DFT results

crystal; symmetry; functional; density [g/cm³]; mean distance to the nearest neighbour [Å]; lattice constant a [Å]; mean distance from the Br site to its 12 nearest neighbours [Å]; expt.
antiperovskite lithium oxide bromide; Pm-3m, cubic; DFT (PBEsol); 3.179; 2.131; 3.936; 2.783; a = 4.056 Å (diffraction)